{"formula": "LiSr2AuO4", "sg": "P4/mmm, #123", "case": "ε_biax = -1% in the (001) plane", "xc": "HSE06", "calculated min. direct gap [eV]": 3.089, "harmonic mean of the directional hole effective masses [m0]": 1.317, "elastic strain energy [meV/atom]": 2.795, "mean biaxial stress (tension positive) [GPa]": -2.978}
{"formula": "KCoC4O4", "sg": "I-4, #82", "xc": "DD-PBE0", "calculated min. direct gap [eV]": 6.869}
{"formula": "full-Heusler TiFe2Si", "xc": "HSE06", "calculated min. direct gap [eV]": 2.113, "experiment": "TiFe2Si (full Heusler L2_1, Fm-3m): band gap = 0.4 eV (film, 300 K, optical absorption)"}
{"formula": "Ta2SnO6", "sg": "C2/c, #15", "case": "uniaxial ε_[010] = +2%, ε⊥ = 0", "xc": "HSE06", "calculated min. direct gap [eV]": 3.237, "elastic strain energy [meV/atom]": 3.462, "tension-positive uniaxial stress [GPa]": 4.229}
{"formula": "InGa3P3As", "sg": "R3m, #160", "xc": "EV93", "calculated min. direct gap [eV]": 0.798}
{"formula": "GaAl5P4As2", "sg": "Cm", "case": "-2% biaxial strain in the (001) plane", "xc": "LDA", "calculated min. direct gap [eV]": 1.546}
{"formula": "K2HfClBr5", "sg": "I4mm, #107", "xc": "TASK", "calculated min. direct gap [eV]": 4.474}
{"formula": "Ge2Sn2SeTe3", "sg": "C2/m", "xc": "B1WC", "remark": "doubtful", "calculated min. direct gap [eV]": 0.524}
{"formula": "C4H8N10O8", "sg": "P-1, #2", "case": "P = 3 GPa", "xc": "r²SCAN+D4", "calculated min. direct gap [eV]": 2.888}
{"formula": "InGaMgO4", "sg": "R3m, #160", "case": "ε_biax = -0.8% in the (0001) plane", "xc": "PBEsol0", "calculated min. direct gap [eV]": 4.538}
{"formula": "RbNa2Tl3I6", "sg": "C2/m, #12", "xc": "HSE06", "calculated min. direct gap [eV]": 3.579, "harmonic mean of the directional hole effective masses [m0]": 0.809}
{"formula": "GeAs2Te4", "sg": "R-3m, #166", "case": "ε_biax = -0.5% in the (0001) plane", "xc": "optB88-vdW", "calculated min. direct gap [eV]": 0.330}
{"formula": "K3In2Br5", "sg": "I4/mmm, #139", "case": "-3.6% biaxial strain parallel to (100), zero out-of-plane strain", "xc": "evGW@r²SCAN", "calculated min. direct gap [eV]": 2.993}
{"formula": "Cd2Mg3Te5", "sg": "I-4m2, #119", "xc": "r²SCANh", "calculated min. direct gap [eV]": 2.655}
{"formula": "BaSrO2", "sg": "P-6m2, #187", "xc": "GW (G₀W₀@PBE)", "calculated min. direct gap [eV]": 4.203}
{"formula": "rhombohedral UCdO4", "xc": "HSE06", "calculated min. direct gap [eV]": 3.781, "harmonic mean of the directional hole effective masses [m0]": 1.512}
{"formula": "RuO4", "sg": "C2/c, #15", "case": "ε_biax = +2% in the (001) plane", "xc": "DD-r²SCANH", "calculated min. direct gap [eV]": 4.861}
{"formula": "C2H6Zn", "sg": "P2_1/c, #14", "case": "in the C2H6Cd lattice", "xc": "CAM-B3LYP", "calculated min. direct gap [eV]": 8.515}
{"formula": "spinel CdAl2O4", "case": "P = 4 GPa", "xc": "B1WC", "calculated min. direct gap [eV]": 4.363}
{"formula": "BaCaSc4O8", "sg": "F-43m, #216", "xc": "GW (G₀W₀@r²SCAN)", "calculated min. direct gap [eV]": 6.140}
{"formula": "BaCuSeF", "sg": "P4/nmm, #129", "case": "in the BaCuTeF lattice", "xc": "PBEsol", "calculated min. direct gap [eV]": 1.084, "experiment": "unstrained BaCuSeF (P4/nmm): band gap = 3.0 eV (optical measurement)"}
{"formula": "Ge2S3H2", "sg": "R-3", "case": "+1.5% biaxial strain in the (0001) plane, other dimensions held", "xc": "GW (G₀W₀@r²SCAN)", "calculated min. direct gap [eV]": 4.840}
{"formula": "GaAlAs2", "sg": "Cm, #8", "xc": "LDA", "calculated min. direct gap [eV]": 0.849}
{"formula": "SrNa2S2", "sg": "I4/mmm, #139", "case": "in the SrAg2S2 lattice", "xc": "HSE06", "calculated min. direct gap [eV]": 3.532}